Simulation summary

MoBiAs [Cmc2₁] was studied in r2SCAN (remark: without LO-TO splitting), where its highest phonon wavenumber at q = 0 (without LO–TO splitting) equals 252 cm-1.

Within MACE-MPA-0 (machine-learned potential), BaSrTe₂ [R3m] (remark: without LO-TO splitting) is found to have a highest phonon wavenumber at q = 0 (without LO–TO splitting) of 139 cm-1.

MoV₂S₆ [R-3] was studied in rVV10 (remark: without LO-TO splitting), where its highest phonon wavenumber at q = 0 (without LO–TO splitting) equals 414 cm-1.

Be₂ZnCdS₄ [Pc] was studied in PBEsol (remark: without LO-TO splitting), where its highest phonon wavenumber at q = 0 (without LO–TO splitting) equals 569 cm-1.

ZnNbCu₄ [F-43m] was studied in HSE06 (remark: without LO-TO splitting), where its highest phonon wavenumber at q = 0 (without LO–TO splitting) equals 355 cm-1.

Within PET-MAD-S 1.6 (machine-learned potential), SrLiZn2Ga [Imm2] (remark: without LO-TO splitting) is found to have a highest phonon wavenumber at q = 0 (without LO–TO splitting) of 358 cm-1.

Within PBEsol, ScNbCo4 [F-43m] (+2% biaxial strain in the (110) plane, other dimensions held) (remark: without LO-TO splitting) is found to have a highest phonon wavenumber at q = 0 (without LO–TO splitting) of 323 cm-1.

RhCuAs [F-43m] was studied in PBEsol (remark: without LO-TO splitting), where its highest phonon wavenumber at q = 0 (without LO–TO splitting) equals 242 cm-1.

Within vdW-DF2, CsH₂N [Cm] (remark: without LO-TO splitting) is found to have a highest phonon wavenumber at q = 0 (without LO–TO splitting) of 3292 cm-1.

AlMo7 [P4/mmm] was studied in PET-OMat-S (machine-learned potential) (remark: without LO-TO splitting), where its highest phonon wavenumber at q = 0 (without LO–TO splitting) equals 316 cm-1.

ZrSi4C5 [I-4] (on the lattice of TiSi4C5) was studied in GFN1-xTB (tight binding) (remark: without LO-TO splitting), where its highest phonon wavenumber at q = 0 (without LO–TO splitting) equals 809 cm-1.

Within HSE06, Hf₂RhZn [Fm-3m] (remark: without LO-TO splitting) is found to have a highest phonon wavenumber at q = 0 (without LO–TO splitting) of 171 cm-1.

SiS₂ [P3₂21] (at 4.5 GPa) was studied in HISS (remark: without LO-TO splitting), where its highest phonon wavenumber at q = 0 (without LO–TO splitting) equals 596 cm-1. Experimentally, SiS2 (bulk chain structure of edge-sharing tetrahedra, Ibam) at ambient pressure has a highest zone-centre phonon of 630 cm⁻¹ (Raman).

Na₆OTe₂ [Fm-3m] was studied in PBEsol (remark: without LO-TO splitting), where its highest phonon wavenumber at q = 0 (without LO–TO splitting) equals 423 cm-1.

Within r2SCAN, Ca₄N₂ClI [P-6m2] (-2% uniaxial strain along [11-20]) (remark: without LO-TO splitting) is found to have a highest phonon wavenumber at q = 0 (without LO–TO splitting) of 503 cm-1.

InGa₂B₂P₅ [R3m] was studied in r2SCAN (remark: without LO-TO splitting), where its highest phonon wavenumber at q = 0 (without LO–TO splitting) equals 732 cm-1.